First-principles data

crystal  symmetry  case  theory  remark  result  expt.
Ca₄RuIrRh₂N₄  Fmmm, orthorhombic  -  PET-MAD-S 1.6 (machine-learned potential)  -  transverse speed of sound in a polycrystal 2.947 km/s; elastic Debye temperature 390.6 K  -
TiMo₂Se₆  P3m1, trigonal  (0001) biaxial strain, ε = -0.5%  r2SCAN+D3(BJ)  without LO-TO splitting  highest zone-center phonon 351 cm⁻¹  -
ordered InP₀.₅As₀.₅  R3m, rhombohedral  (0001) biaxial strain, ε = +1%  PET-OMat-S (machine-learned potential)  without LO-TO splitting  highest zone-center phonon 301 cm⁻¹  -
InGa₃P₂Sb₂  C2, monoclinic  -  hybrid DFT (HSE06)  -  density 5.107 g/cm³; mean distance to the nearest neighbour 2.473 Å; lattice constant a 13.07 Å; lattice constant b 5.908 Å; lattice constant c 5.917 Å; β of the conventional cell 116.4 °  -
Ba₂MgS₂Cl₂  I4/mmm, tetragonal  -  r2SCAN+rVV10+SOC  -  volume 27.4 Å³ per atom  -
CaCl₂  R-3m, rhombohedral  -  PET-MAD-S 1.6+D3(BJ) (machine-learned potential)  -  volume 27.5 Å³ per atom  CaCl2 (Pnnm): volume 28.09 Å³/atom (diffraction)
LuInGa₂N₄  I-4, tetragonal  -  DFT (r2SCAN)  -  hole mass (harmonic mean over directions) 1.556 m_e  -
Ag2TeF6  R-3  -  r2SCAN+D3(BJ)  -  calculated smallest direct gap 3.294 eV  -
rhombohedral MoS₂  -  -  DFT (LDA)  -  volume 16.8 Å³ per atom  volume 17.73 Å³/atom (diffraction)
TiPdCu₂  Pmmn, orthorhombic  -  DFT (LDA)  -  density of states within about 0.2 eV of the Fermi level 0.642 states/eV per atom  -
ZnSc₂GeN₄  Pm, monoclinic  -  DFT-PBEsol  -  calculated smallest direct gap 1.150 eV  -
Zr₅MoC₂N₄  P-6m2, hexagonal  -  DFT-PBEsol  -  density of states within about 0.4 eV of the Fermi level 0.362 states/eV per atom; shear modulus (Hill average) 132.2 GPa; Young's modulus (Hill average) 338.4 GPa; elastic constant C11 463.4 GPa; elastic constant C12 150.9 GPa; elastic constant C13 145.7 GPa  -
Al5AsSb4  R3m  at 6 GPa  hybrid DFT (HSE06)  -  calculated band gap 1.33 eV  -
Cd₂HgZnS₄  P-4m2, tetragonal  -  hybrid DFT (HSE06)  -  calculated smallest direct gap 1.775 eV  -
SrSc₂TiO₆  P-3m1, trigonal  -  PET-OMat-S (machine-learned potential)  -  bulk modulus 134 GPa  -
B₄N₃P  Cm, monoclinic  (001) biaxial strain, ε = -1%  vdW-DF2  -  energy relative to the unstrained cell 3.231 meV/atom; mean in-plane stress, positive in tension -6.634 GPa  -
Rb₃Cr₃Se₂S₄  P1, triclinic  -  DFT (r2SCAN)  doubtful  hole mass (harmonic mean over directions) 3.542 m_e  -
ScRhPt₂  P4/mmm, tetragonal  -  OFR2  -  density of states within about 0.2 eV of the Fermi level 0.826 states/eV per atom; mean Fermi velocity 4.307 10⁵ m/s  -
GeSbTe₃  R3m, rhombohedral  -  rVV10  without LO-TO splitting  highest zone-center phonon 171 cm⁻¹  -
Sc₂InN₃  P-3m1, trigonal  at p = 4 GPa  DFT (r2SCAN)  -  lowest optical phonon at the zone centre (negative if imaginary) 130.7 cm⁻¹; mean lattice thermal conductivity at 300 K 16.77 W/(m K); lattice thermal conductivity across the c axis at 300 K 18.60 W/(m K); lattice thermal conductivity along the c axis at 300 K 13.13 W/(m K); mean lattice thermal conductivity at 300 K with a single isotope of each element 16.80 W/(m K)  -
ordered ZnSe₀.₆Te₀.₄  Imm2, orthorhombic  -  DFT-PBEsol  doubtful  mean electronic relative permittivity 8.225; long-wavelength refractive index (mean over directions) 2.868  -
In₃Ga₂AlN₆  Pmm2, orthorhombic  -  B3PW91  -  calculated band gap 1.98 eV  -
LiVTe₂  P6₃/mmc, hexagonal  -  DFT (LDA)  -  calculated smallest direct gap 0.584 eV  -
CdAu2GeS2Se2  C2  -  HSE12  -  calculated smallest direct gap 2.307 eV  -
Au₂AsPO₈  C2, monoclinic  -  hybrid DFT (HSE06)  -  calculated band gap 3.60 eV  -
β-PbO2  P42/mnm  -2.4% biaxial strain in the (100) plane  DFT (LDA)  -  volume 13.6 Å³ per atom  unstrained PbO2 (P42/mnm): volume 13.88 Å³/atom (diffraction)
Ca4BaTe5  I4/mmm  on the lattice of Ca4PbTe5  DFT-PBEsol  doubtful  static dielectric constant 13.2  -
YGa  Cmcm, orthorhombic  -  DFT (r2SCAN)  -  volume 23.9 Å³ per atom  volume 23.79 Å³/atom (diffraction)
HfNiBi  F-43m  -1.5% biaxial strain in the (110) plane  SevenNet-0 (machine-learned potential)  -  volume 20.2 Å³ per atom  -
RuCuGa₂  Fm-3m, cubic  -  DFT (LDA)  without LO-TO splitting  highest zone-center phonon 197 cm⁻¹  -
Au₂Al₂S₂TeSe  P1, triclinic  -  PBEsol+D3(BJ)  -  hole mass (harmonic mean over directions) 0.460 m_e  -
Ti4PtZn  Cmmm  -  DFT-PBEsol  -  volume 15.6 Å³ per atom  -